HSE06+D3 predicts that pentaerythritol (C5H12O4) (under 4 GPa) has a calculated E_gap of 6.98 eV.

rev-vdW-DF2 gives VOH3 (No. 39) an electronic DOS in a window of about ±0.2 eV centered on the Fermi energy of 0.235 states/eV per atom, a spin polarization P close to the Fermi level of 99.80 % and a largest local spin magnetic moment μ_spin of 1.862 μB.

r2SCAN gives ZrMnIr (No. 74) an electronic DOS in a window of about ±0.2 eV centered on the Fermi energy of 0.822 states/eV per atom and a largest local spin magnetic moment μ_spin of 3.027 μB.

Stillinger-Weber (force field) predicts that Cd6ZnTe7 (No. 160) has a volume of 33.1 Å3/atom.

MACE-MPA-0 (machine-learned potential) gives MgPtAu6 (No. 139) an arithmetic mean of the Voigt and Reuss shear moduli of 28.56 GPa, an E_Hill of 79.84 GPa, a C11 of 158.2 GPa, a C12 of 117.9 GPa, a C13 of 116.3 GPa and a C33 of 153.2 GPa.

r2SCAN gives W3MoO12 (Pmm2) a longest Mo bond length in the first coordination shell of 1.894 Å.

HSE06+D3(BJ) predicts that gray As (R-3m) (+3% uniaxial strain along [11-20]) has a calculated E_gap of 0.00 eV. When unstrained As (grey amorphous) is measured, the band gap is 1.2 eV (300 K).

PBEsol predicts that Ti3NbO8 (No. 65) has a magnetic moment of 0.08 μB/atom.

BEEF-vdW predicts that ordered In0.125Ga0.875Te0.25Se0.75 (No. 156) (under 4 GPa) has a volume of 25.5 Å3/atom.

EAM (force field) gives Ti2Cu3 (No. 139) (+1.5% [001]/[100] shear strain) an E_strain of 0.785 meV/atom and a shear stress of 1.210 GPa.

HSE06 predicts that La2Rh3Cd (No. 166) has a formation energy per atom of -0.70 eV per atom.

rev-vdW-DF2 gives Sn4SeS3Te4 (Cm) a volume of 28.2 Å3/atom.

HSE06 predicts that La2CoPtO6 (No. 14) (↑↓↑↓ spin stacking of (001) planes) has a calculated minimum direct band gap of 3.125 eV and a largest local spin magnetic moment μ_spin of 2.653 μB. As measured, La2CoPtO6 (monoclinic double perovskite, P21/c) has an ordered moment of 2.8 μB (for Co, 12 K, neutron powder diffraction).

PBEsol predicts that ordered Si0.5Ge0.5O2 (No. 14) (in the unit cell of TiGeO4) has an effective mass of electrons of 0.22 mₑ.

bond-order (force field) predicts that SC16 GaAs (Pa-3) (+1.6% biaxial strain in the (001) plane) has an E_strain of -32.42 meV/atom and an average in-plane stress (tensile positive) of 4.116 GPa.

PBEsol predicts that ZnAsP (No. 5) has a density of 4.795 g/cc, a mean NN distance of 2.366 Å, a lattice parameter along the a axis of 8.032 Å, a b-axis length of 5.524 Å, a unit-cell edge length c of 5.824 Å and a conventional unit cell angle β of 113.3 degrees.